* Ag3Te (Pm-3m, #221): HSE06 calculated VBM–CBM gap 0.0 eV
* bcc Ta, (001) surface plane, 14.8 Å thin film: SCAN+rVV10 calculated VBM–CBM gap 0.0 eV [experiment: bulk Ta (Im-3m): band gap 0 eV (a metal, no gap)]
* RbYTl2I6 (R3): DD-RSH-CAM calculated VBM–CBM gap 4.7 eV
* Ag2CuSbSe4 (I-42m, #121): BEEF-vdW calculated VBM–CBM gap 0.0 eV
* CoTeO3 (Pnma, #62), (100) surface plane, 12.0 Å thin film: r2SCAN (remark: not the ground state) calculated VBM–CBM gap 1.4 eV
* Nb3Ni5Sb5 (C2, #5), (100) surface plane, 9.2 Å thin film: HSE06 calculated VBM–CBM gap 0.0 eV
* Ba5Ga2Bi5 (C2/m, #12), (110) surface plane, 4.5 Å thin film: HSE06 calculated VBM–CBM gap 0.0 eV
* Ru2Ni (Cmcm, #63), (001) surface plane, 10.5 Å thin film: HSE06 calculated VBM–CBM gap 0.0 eV
* SrRuSb2 (P4/nmm), (100) surface, 8.7 Å film: PBEsol calculated VBM–CBM gap 0.0 eV
* NaAlAsO4F (C2/c), (010) surface, 8.5 Å film: N12-SX calculated VBM–CBM gap 1.7 eV
* LaPtGa3 (I4mm, #107), (100) surface plane, 6.5 Å thin film: PBEsol calculated VBM–CBM gap 0.0 eV
* Na2Li2SrP2 (R-3m), (11-20) surface, 6.6 Å film: rev-vdW-DF2 calculated VBM–CBM gap 0.6 eV
* PtNi2, thin film exposing the (010) face, thickness ≈ 11 Å, Fe substituted for the outermost Ni: HISS calculated VBM–CBM gap 0.0 eV
* V7Co6, thin film exposing the (10-11) face, roughly 8 angstroms thick: r2SCAN calculated VBM–CBM gap 0.0 eV
* NiMo3Al2B4 (Cm, #8): r2SCAN calculated VBM–CBM gap 0.0 eV
* TlCl (Fm-3m, #225), (001) surface plane, 12.7 Å thin film: evGW0@r2SCAN calculated VBM–CBM gap 5.4 eV [experiment: bulk TlCl (CsCl structure, Pm-3m): band gap 3.25 eV (4.2 K, indirect, X6+ to R6-)]
* Sc5IrPt4 (P4/mmm, #123), (110) surface plane, 9.3 Å thin film: HSE06 calculated VBM–CBM gap 0.0 eV
* NiAu3 (P4/mmm, #123): HSE03 calculated VBM–CBM gap 0.0 eV
* Ta2Cr (I4/mmm, #139), (001) surface plane, 19.3 Å thin film: HSE06 calculated VBM–CBM gap 0.0 eV
* MgCu5 (R32), (10-10) surface, 5.2 Å film: BEEF-vdW calculated VBM–CBM gap 0.0 eV
* Ti2Ag (I4/mmm), (100) surface, 7.3 Å film: HSEsol calculated VBM–CBM gap 0.0 eV
* Ge4SeTe3 (P2/c, #13), (110) surface plane, 10.4 Å thin film: HSEsol (remark: doubtful: the cells may differ in a second way, such as a distortion that only some of them made, so their differences needn't come from the stated change) calculated VBM–CBM gap 1.2 eV
* SrAg2TeS (Cmcm, #63): HSE06 calculated VBM–CBM gap 1.4 eV
* CoSi (Pnma, #62): rMS-RPBEl calculated VBM–CBM gap 0.0 eV